Simulation summary

A neutral As vacancy (site 3 of 3) in In$_{2}$Al$_{5}$P$_{4}$As$_{3}$ in R3m (42-atom cell) was studied in r2SCAN (remark: doubtful), where its net spin moment of the cell equals 1 μB.

The (110) face of HfRuFeGa in F-43m (8.6 Å film) was studied in SevenNet-l3i5 (machine-learned potential), where its surface energy equals 1.66 J/m².

Within SevenNet-0 (machine-learned potential), a neutral Ge antisite on the Ga site in Ca$_{5}$GaGe$_{2}$ in I4/mcm (32-atom cell, from the pure elements) is found to have a formation energy of -0.76 eV.

Within HSE06, a neutral P-on-Sn antisite in Ba4SnP in P4/mmm (24-atom cell, from the pure elements) (remark: doubtful: it includes the strain energy of another functional's geometry) is found to have a formation energy of -0.64 eV.

Within HISS+SOC, CdHg2SeTe2 in Cmc21 is found to have a computed smallest direct gap of 0.498 eV.

When Sr2TiO4 (I4/mmm) is measured, the band gap is 3.5 eV (powder, UV-Vis against BaSO4). Within HSE06, Ruddlesden-Popper Sr$_{2}$TiO$_{4}$ in I4/mmm is found to have a computed widest gap near the Fermi level of 3.565 eV and a computed gap between filled and empty levels of 3.565 eV.

Within LDA, a neutral Sb interstitial in ordered In$_{0.625}$Al$_{0.375}$Sb in Cm (48-atom cell, from the pure elements) (remark: doubtful: it includes the strain energy of another functional's geometry) is found to have a formation energy of 2.06 eV.

Ag$_{2}$IrBr$_{6}$ in R-3 was studied in rVV10, where its volume equals 26.6 Å³ per atom.